Computed values

According to r2SCAN, hcp Re has a cell parameter a of 2.757 Å and a unit-cell parameter c of 4.461 Å. In experiments on it, a = 2.76, c = 4.458 Å (293 K).

At the LC-ωPBE level, RbBa₂P₅O₁₅ (space group Pc) (geometry: r2SCAN) shows a theoretical direct gap E_g^dir of 12.86 eV.

According to r2SCANh, half-Heusler HoNiSb has a cell parameter a of 6.274 Å. Measurements on it find a = 6.262 Å (diffraction).

At the r2SCAN+D3 level, tetragonal WSi₂ shows a cell parameter a of 3.195 Å and a unit-cell parameter c of 7.773 Å. As measured, it has a = 3.211, c = 7.829 Å (C11, tetragonal).

According to LDA, scheelite-type NaIO4 (space group I41/a) (remark: of the electrons alone, at long wavelengths) has an index of refraction of 1.90 and a double refraction of 0.0757. As measured, it has a refractive index of 1.705 (H0_4, tetragonal, at 589 nm, in the basal plane).

At the revPBE level, Yb₂Ni₁₂P₇ (space group P6̄) shows a ΔH_f of -0.70 eV/atom.

At the B3LYP level, AgAsSe2 (space group R-3m) (on the r2SCAN structure) shows a theoretical band gap E_g of 0.71 eV. In the lab, AgAsSe2 (rocksalt (B1), Fm-3m) shows a band gap of 0.9 eV.

At the PBE0 level, monoclinic TlGaSe₂ (space group C2/c) shows a ΔH_f of -0.69 eV/atom.

At the RPBE level, C15 LuRh₂ (space group Fd3̄m) shows a ΔH_f of -0.72 eV/atom.

At the RPA level, antifluorite Mg₂Si (geometry: r2SCAN) shows a ΔH_f of -0.22 eV/atom. When Mg2Si (Fm-3m) is measured, the formation enthalpy is -63.59 kJ/mol (cubic).

According to vdW-DF-cx, C15 HfZn₂ (space group Fd3̄m) has a ΔH_f of -0.24 eV/atom.

According to r2SCAN+rVV10, corundum (Al₂O₃) has a theoretical direct gap E_g^dir of 7.15 eV. In the lab, Al2O3 (R-3c) shows a band gap of 8.7 eV (hR10, ceramic, >99% purity).

According to optB86b-vdW, CuSO₄ (space group Pnma) has a spin magnetic moment μ_S on the copper atom of 0.57 μ_B. As measured, CuSO4 (Pnma) has an ordered moment of 0.8 μB (CuSO4 type, for Cu, neutron diffraction).

According to RPBE, La₂Zr₂O₇ pyrochlore has a ΔH_f of -3.32 eV/atom. In experiments on it, the formation enthalpy is -4102 kJ/mol (powder, 298 K, high-temperature oxide melt drop solution calorimetry).

At the optB86b-vdW level, Tl2TeBr6 (space group P4/mnc) shows a theoretical direct gap E_g^dir of 2.16 eV. As measured, it has an optical gap of 2.06 eV (optical).

According to optB86b-vdW, La₁₀OSe₁₄ (space group I4₁/acd) has a cell parameter a of 15.887 Å and a unit-cell parameter c of 20.983 Å. In experiments on La10OSe14 (I41/acd), a = 15.888, c = 21.014 Å (153 K, diffraction).

At the PBE0 level, CaMn2O4 (space group Pbcm) (remark: in its own antiferromagnetic order) shows a net spin moment of 0.00 μB/atom.

At the G0W0@r2SCAN, plus r2SCAN's shift by spin-orbit coupling level, Ba₂B₁₀O₁₇ (space group P1̄) (geometry: r2SCAN) shows a theoretical band gap E_g of 9.02 eV.

According to HSE06+D3, fluorite CeO₂ (remark: without LO-TO splitting) has an ω_max(Γ) of 466 1/cm. Experimentally, it has a highest zone-centre phonon of 464 cm⁻¹ (cubic fluorite, ceramic, 300 K, Raman scattering).

According to PBE+D3, matlockite-type SrClF (space group P4/nmm) has an aggregate shear modulus of 25.8 GPa, a Young's modulus (isotropic average) of 66.3 GPa, an isotropic Poisson ratio ν of 0.287, an elastic tensor component C11 of 87.8 GPa, an elastic tensor component C12 of 28.1 GPa and an elastic tensor component C13 of 39.9 GPa. Measurements on it find a C11 of 93.8 GPa (ultrasonic and Brillouin scattering) and a C12 of 29.6 GPa (ultrasonic and Brillouin scattering).

At the PBE+D3 level, CaFeSi₂O₆ (space group C2/c) shows a static dielectric constant of 24.1. Experimentally, CaFeSi2O6 (C2/c) has a static permittivity of 9 (hedenbergite).

At the RPBE level, Cs3Bi2I6Cl3 (space group P-3m1) (remark: it relaxed far from the starting structure) shows a cell parameter a of 8.716 Å and a unit-cell parameter c of 11.200 Å. Experimentally, Cs3Bi2I6Cl3 (P-3m1) has a = 8.244, c = 10.034 Å (trigonal layered <111> halide perovskite, 300 K, synchrotron powder XRD refinement).

At the revPBE level, MgAl2O4 spinel (space group Fd-3m) shows a bulk modulus B_0 of 173 GPa. Experimentally, it has a bulk modulus of 197 GPa (polycrystal, 294 K, impulse excitation).

According to RPBE, Ti₂Ga (space group P6₃/mmc) has a cell parameter a of 4.568 Å and a unit-cell parameter c of 5.531 Å. Measurements on it find a = 4.514 Å (B8_2 (Ni2In type)).

At the r2SCAN+D4 level, BiTeCl (space group P6₃mc) shows an atomic volume of 33.5 A^3/atom.

At the optB88-vdW level, Ni₃S₄ (space group Fd3̄m) shows a ΔH_f of -0.46 eV/atom. In experiments on Ni3S4 (Fd-3m), the formation enthalpy is -301.1 kJ/mol (298.15 K, assessed value in thermochemical tables).

According to revPBE+D3, sulvanite Cu₃NbSe₄ (space group P4̄3m) has a theoretical band gap E_g of 1.30 eV. Experiment gives it a band gap of 2.14 eV (powder, optical absorption).

At the BEEF-vdW level, rock-salt PbTe (space group Fm-3m) shows a bulk modulus B_0 of 36 GPa. Experiment gives PbTe (Fm-3m) a bulk modulus of 41.3 GPa (cubic, from single-crystal elastic constants).

According to MS2, rock-salt LiCl has an aggregate shear modulus of 24.4 GPa, a Young's modulus (isotropic average) of 60.1 GPa, an isotropic Poisson ratio ν of 0.232, an elastic tensor component C11 of 63.2 GPa, an elastic tensor component C12 of 24.5 GPa and an elastic tensor component C13 of 24.5 GPa. Experiment gives it a shear modulus of 19.23 GPa (rock salt, 295 K, Hill average of single-crystal constants, ultrasonic pulse), a Young's modulus of 47.97 GPa (NaCl structure, polycrystal, 298 K, Voigt-Reuss-Hill average of single-crystal constants, from single-crystal elastic constants), a Poisson's ratio of 0.248 (rock salt, 295 K, Hill average of measured single-crystal constants, ultrasonic pulse), a C11 of 49.27 GPa (B1, single crystal, 298 K, adiabatic) and a C12 of 23.1 GPa (single crystal, 295 K).

According to rVV10, Cs₂MgGe₃Se₈ (space group P2₁2₁2₁) has a theoretical band gap E_g of 1.05 eV. As measured, Cs2MgGe3Se8 (P212121) has a band gap of 2.04 eV (orthorhombic).

According to r2SCAN, ZrSi₂ (space group Cmcm) has an atomic volume of 16.8 A^3/atom. When it is measured, the volume is 16.71 Å³/atom (diffraction).

According to rev-vdW-DF2, Tb₃Fe₅O₁₂ garnet has a bulk modulus B_0 of 157 GPa.